Calculated properties

Within HSE06@PBE, 4H-tin(IV) selenide is found to have a theoretical minimum direct band gap of 1.345 eV. When SnSe2 (P-3m1) is measured, the smallest direct gap is 1.62 eV (optical measurement).